Computed values

| Crystal | Theory | Volume [Å³/atom] | experiment |
|---|---|---|---|
| low cristobalite (SiO2) | non-SCC DFTB (tight binding) | 13.5 | volume 14.27 Å³/atom (296 K, diffraction) |